Nd3TaO7 (C2221): calculated and measured properties

Volume. Calculations give 14.46 Å³/atom with PBEsol and 14.7 Å³/atom with r2SCAN. Experiment gives 14.38 Å³/atom (298 K, diffraction).